Bi$_{2}$YInO$_{6}$ (Pc), under biaxial strain of +2.4% in the (001) plane
functional: GGA-PBEsol
remark: doubtful
hole mass (harmonic mean over directions): 1.949 m_e

Cr$_{3}$AgS$_{8}$ (C2/m)
functional: GGA-PBEsol
net moment: 0.25 μB per atom

Sn4Hg2S3Te3 (Pm)
functional: r²SCAN
remark: doubtful: it includes the strain energy of another functional's geometry
energy of formation: -0.25 eV per atom

TaSn$_{2}$S$_{6}$ (C2/m)
functional: MS-PBEl
density of states within about 0.2 eV of the Fermi level: 0.179 states/eV per atom

Ca$_{3}$SeO$_{6}$ (R-3)
functional: LAK
mean electron mass: 0.64 electron masses

Pt1 Se2 Te2 V1 (P3m1, No. 156)
functional: rev-vdW-DF2
volume: 23.4 Å³ per atom

Cu$_{2}$CrGeSe$_{4}$ (I-42m), under biaxial strain of +3% in the (001) plane
functional: CHGNet 0.3.0 (machine-learned potential)
energy relative to the unstrained cell: 4.234 meV/atom
mean in-plane stress, positive in tension: 0.956 GPa

Ge$_{3}$SiC$_{4}$ (P-6m2), under uniaxial strain of -2% in the [11-20] direction
functional: HSE06
theoretical smallest direct gap: 2.343 eV

K$_{2}$S$_{3}$ (Cmc2$_{1}$), under uniaxial strain of +1.6% in the [100] direction
functional: GGA-PBEsol
volume: 26.3 Å³ per atom
measured: unstrained K2S3 (Cmc21): volume 27.08 Å³/atom (diffraction)

C$_{14}$H$_{4}$F$_{6}$N$_{4}$ (P-1)
functional: rVV10
theoretical smallest direct gap: 2.043 eV

NdSF (P4/nmm)
functional: r²SCAN
volume: 17.8 Å³ per atom
measured: volume 17.76 Å³/atom (diffraction)

ZrS$_{2}$O$_{8}$ (C2/m)
functional: HSE06+BSE
binding energy of the lowest direct exciton: 1.791 eV
energy of the lowest bright exciton: 4.402 eV
onset of strong absorption (10 per μm): 4.289 eV
reflectance at 589 nm: 8.605 %
refractive index at 589 nm: 1.830

DyCuPb (P4$_{2}$22)
functional: GGA-PBEsol
density of states within about 0.4 eV of the Fermi level: 2.062 states/eV per atom
spin polarisation near the Fermi level: -70.45 %
largest spin moment on one atom: 4.647 μB
energy relative to the F-43m order: 349.4 meV/atom

Ga$_{2}$PAs (Cm), under biaxial strain of +2% in the (010) plane
functional: HSE06
theoretical band gap: 1.62 eV
measured: unstrained Ga2PAs (alloy, F-43m): band gap 2.0 eV (300 K)

HfNb2P (Cmcm), +4.5% biaxial strain in the (001) plane, other dimensions held
functional: GGA-PBEsol
density of states within about 0.2 eV of the Fermi level: 0.438 states/eV per atom
energy relative to the unstrained cell: 76.78 meV/atom
mean in-plane stress, positive in tension: 14.93 GPa

Au$_{6}$InSn (Cmmm), sheared by +0.75% between the [100] and [010] axes
functional: GGA-PBEsol
density of states within about 0.2 eV of the Fermi level: 0.362 states/eV per atom
energy relative to the unstrained cell: 0.065 meV/atom
shear stress: 0.162 GPa

Ca$_{2}$Al$_{3}$Ga$_{5}$ (Pm)
functional: GGA-PBEsol
density of states within about 0.2 eV of the Fermi level: 0.217 states/eV per atom
energy relative to the C222 order: 28.22 meV/atom

LiH3O2 (C2/m)
functional: rev-vdW-DF2
mean electron mass: 0.56 electron masses

HfNb$_{4}$ (C2/m)
functional: vdW-DF-cx
density of states within about 0.2 eV of the Fermi level: 1.417 states/eV per atom

Ba$_{3}$SrNi$_{2}$Bi$_{2}$O$_{12}$ (P-4m2)
functional: r2SCAN+rVV10
density of states within about 0.4 eV of the Fermi level: 0.175 states/eV per atom

Y$_{4}$PSb$_{3}$ (Cmmm)
functional: MACE-MPA-0 (machine-learned potential)
volume: 28.1 Å³ per atom

TiCr$_{2}$S$_{6}$ (C2/m), ε = +1.5% along [010], all other strain components zero
functional: LDA
theoretical band gap: 0.00 eV

K2ZrTaC6 (Fm-3m)
functional: MACE-MPA-0 (machine-learned potential)
bulk modulus: 70 GPa

In$_{2}$Al$_{5}$P$_{3}$As$_{4}$ (R3m)
functional: PET-OMat-S (machine-learned potential)
elastic constant C44: 32.25 GPa
Poisson's ratio (Hill average): 0.265
Vickers hardness (empirical estimate): 5.540 GPa
longitudinal speed of sound in a polycrystal: 5.526 km/s
transverse speed of sound in a polycrystal: 3.126 km/s
elastic Debye temperature: 359.2 K